At the mBJ level, B1 zinc oxide (-1.5% [111] uniaxial strain, lateral dimensions fixed) (remark: doubtful) shows a hole eff. mass (directional harmonic avg.) of 0.935 m0. As measured, unstrained ZnO (P63mc) has a hole mass of 0.59 m_e (overall value). According to Tersoff (force field), Si (silicon) (space group P4_2/mnm, No. 136) has a ΔE (vs. P43212 phase) of -251.6 meV atom⁻¹. According to MACE-MPA-0 (machine-learned potential), MnCo2Ni9 (space group I4/mmm, No. 139) (I4/mmm chemical order, 56% hetero-pairs) has an atomic volume of 11.1 Å³/atom. At the PBEsol level, BaCaGeS4 (space group P2_1/m, No. 11) (-3% strain applied along the [100] axis) shows a hole eff. mass (directional harmonic avg.) of 0.635 m0, an energy relative to the unstrained structure of 3.745 meV atom⁻¹ and a σ_uniaxial (tensile > 0) of -1.485 GPa. According to LDA, NpCo2Si2 (space group I4/mmm) (remark: not the ground state) has an enthalpy of formation of -0.47 eV/atom. At the TM level, ZrWS3Se (space group Pm, No. 6) (+4.5% [001] uniaxial strain, lateral dimensions fixed) shows a DOS near E_F (about ±0.2 eV) of 0.663 states/eV per atom. According to HSE06, MgMnSi (space group P4/nmm) (remark: doubtful) has an enthalpy of formation of -0.14 eV/atom. At the SCAN level, MgLa2CoCu (space group P4/mmm, No. 123) (with the lattice vectors of MgLa2CoAg) shows a calculated bandgap of 0.00 eV. According to PBEsol, A15 Cr3Ru (space group Pm-3n) has a bulk modulus K of 290 GPa. At the PET-OMat-S (machine-learned potential) level, MoIrSi (space group Pnma, No. 62) (remark: without LO-TO splitting) shows an ω_max(Γ) of 445 cm^-1. At the r²SCAN level, SrCu2SnSb2 (space group P-3m1, No. 164) shows an a-axis lattice constant of 4.473 Å, a lattice parameter c of 8.600 Å, a mass density of 6.428 g/cm^3 and a mean distance to the closest neighbouring atom of 2.828 Å. At the r²SCAN level, NaTiSe4 (space group P21/c) (+3% biaxial strain in the (010) plane, other dimensions held) shows an energy relative to the unstrained structure of 8.506 meV atom⁻¹ and a half-trace of the in-plane stress tensor (compression negative) of 1.697 GPa. According to HSE06, Tl4CdHgSi2Se8 (space group P-42m, No. 111) (with the lattice vectors of Tl4CdHgSi2Te8) has a calculated smallest valence-to-conduction band gap at the same k-point of 1.788 eV and an optical transition energy (median) of 4.886 eV. According to r²SCAN, full-Heusler Co2FeSi has a DOS near E_F (about ±0.2 eV) of 0.149 states/eV per atom, a spin polarization ratio near the Fermi energy of 81.11 % and a largest on-site spin moment of 3.186 Bohr magnetons. As measured, it has an ordered moment of 2.6 μB (L2_1 full Heusler, for Fe, 300 K, XMCD at L2). At the GW (G₀W₀@r2SCAN) level, BeCu2GeS4 (space group I-4, No. 82) (-1.5% biaxial (001) strain at constant perpendicular cell length) shows a calculated bandgap of 2.19 eV. At the PET-OMAD-S (machine-learned potential) level, Ti2Mo5 (space group C2/m) shows an atomic volume of 15.3 Å³/atom. At the r2SCAN+D3(BJ)-ATM level, MgVO3 (space group R-3, No. 148) (AFM, alternating (10-10) planes) shows a largest on-site spin moment of 0.776 Bohr magnetons and an energy difference E − E_FM (reference initialized as FM) of -99.21 meV per V atom. According to LDA, CdZnS2 (space group P3m1) has a calculated bandgap of 1.45 eV. At the HISS level, C34H44 (space group P-1, No. 2) shows a calculated bandgap of 2.34 eV. At the PBEsol level, FePt2Cd (space group P4/mmm, No. 123) shows a c12 of 104.7 GPa, a c13 of 162.6 GPa, a c33 of 264.1 GPa, a c44 of 83.40 GPa, a largest on-site spin moment of 2.984 Bohr magnetons and an E_MCA (positive: easy axis, negative: easy plane) of -0.418 meV atom⁻¹. At the MS0 level, WTi2Mo2C5 (space group R3m, No. 160) (-3.6% biaxial (0001) strain at constant perpendicular cell length) shows a DOS near E_F (about ±0.2 eV) of 0.390 states/eV per atom. At the r²SCAN level, K2CrCl2Br2 (space group I4/mmm, No. 139) shows a calculated bandgap of 0.00 eV. According to GW (G₀W₀@PBE), TiSnS4 (space group I-4, No. 82) has a calculated smallest valence-to-conduction band gap at the same k-point of 2.537 eV. According to HSE06, RbKCdO2 (space group I4mm, No. 107) ((001) in-plane biaxial strain of +3%) has a calculated bandgap of 2.99 eV. At the revPBE0 level, C3H12AlN (space group R3m) shows a calculated smallest valence-to-conduction band gap at the same k-point of 7.713 eV. At the HSE06 level, CaVCrB6 (space group Imm2) (+1.6% biaxial strain in the (001) plane) shows a DOS near E_F (about ±0.2 eV) of 0.296 states/eV per atom, an energy relative to the unstrained structure of 6.689 meV atom⁻¹ and a half-trace of the in-plane stress tensor (compression negative) of 7.035 GPa. According to r²SCAN, Mn5Fe6Si (space group Immm, No. 71) has an atomic volume of 11.4 Å³/atom. At the r²SCAN level, Fe7Ni (space group Pmmm) (-1.5% biaxial strain in the (001) plane) shows a largest Ni–ligand distance in the first coordination shell of 2.478 Å and a relative change in the (001) interplanar spacing of 1.187 %. According to PET-MAD-S 1.6 (machine-learned potential), V5AuC2 (space group Immm) has an enthalpy of formation of -0.43 eV/atom. At the revTPSS level, La4O3 (space group I4/mmm, No. 139) (remark: doubtful: it includes the strain energy of another functional's geometry) shows an enthalpy of formation of -2.46 eV/atom. According to LDA, Ge3S2Te4 (space group P3m1, No. 156) (+1% biaxial (0001) strain at constant perpendicular cell length) has a DOS near E_F (about ±0.2 eV) of 0.656 states/eV per atom. According to HSE06, Cd3Hg3SSe5 (space group P3m1, No. 156) has an enthalpy of formation of -0.51 eV/atom.